Simulation summary

Y2CoGa8 [P4/mmm] / r2SCAN / cell volume per atom 18 Å³/atom
CoAg [R-3m], spins ferromagnetic / PBEsol / cell volume per atom 14 Å³/atom
hexagonal arsenic pentoxide (As₂O₅) [P6₃/mmc] / r2SCAN+D3(BJ) / cell volume per atom 16 Å³/atom; vs lab value: As2O5 (P212121): volume = 12.07 Å³/atom (diffraction)
tetragonal Rb₂ZnGeSe₄ [P4/nbm] / PBEsol / cell volume per atom 27 Å³/atom
trigonal Ba₂PbTe₃ [P-3m1] / PET-OMat-S (machine-learned potential) / cell volume per atom 41 Å³/atom
tetragonal AuAl₃In₂Se₈ [P-4] / HSE06 / cell volume per atom 26 Å³/atom
orthorhombic Ru₂CoNiSi₄ [Cmmm] / PBEsol / cell volume per atom 12 Å³/atom
In2Ga5P6Sb [R3m], +0.75% biaxial strain in the (0001) plane / PBEsol / cell volume per atom 23 Å³/atom